Q: What does DFT-PBEsol give for Ta3NbMo3Pt (space group Pmmm)?
A: The longitudinal sound velocity vl (polycrystalline) is 5.131 km s⁻¹, the shear sound speed (polycrystalline) is 2.584 km s⁻¹ and the elastic Debye temperature θD is 340.1 K.

Q: What does PET-OMAD-S (machine-learned potential) give for TaW2Mo5 (space group I4/mmm)?
A: The elastic modulus C44 is 84.32 GPa, the νH is 0.333, the longitudinal sound velocity vl (polycrystalline) is 5.340 km s⁻¹, the shear sound speed (polycrystalline) is 2.674 km s⁻¹ and the elastic Debye temperature θD is 357.0 K.

Q: What does DFT (r2SCAN) give for RbK2NaI4 (space group P2/m)?
A: The calculated band gap is 4.34 eV.

Q: What does DFT-PBEsol give for MoZn2Ga (space group P4/mmm)?
A: The N(E) within ~0.2 eV of EF is 0.666 states/eV per atom, the average electron speed at the Fermi level is 3.280 10⁵ m/s, the modulus of rigidity (Hill average) is 62.27 GPa, the Hill-averaged Young's modulus is 164.8 GPa, the elastic modulus C11 is 198.6 GPa and the elastic modulus C12 is 152.4 GPa.

Experiment gives unstrained Ag (P63/mmc) a volume of 17.81 Å³/atom (diffraction).
Task: estimate the DFT-PBEsol result for hcp metallic silver (space group P6_3/mmc) (-2% isotropic strain within the (11-20) plane).
Answer: atomic volume 16.4 Å3/atom

Q: What does hybrid DFT (HSE06) give for CaY2AlO (space group P4/mmm)?
A: The N(E) within ~0.2 eV of EF is 0.327 states/eV per atom, the modulus of rigidity (Hill average) is 58.45 GPa, the Hill-averaged Young's modulus is 140.1 GPa, the elastic modulus C11 is 157.6 GPa, the elastic modulus C12 is 48.16 GPa and the elastic modulus C13 is 38.09 GPa.

Q: What does r2SCAN+rVV10 give for Ta5Pt2 (space group I4/mmm)?
A: The ΔHf is -0.39 eV atom⁻¹.

Task: estimate the DFT-PBEsol result for RbNaTeBr4Cl2 (space group C2).
Answer: calculated smallest direct gap 2.770 eV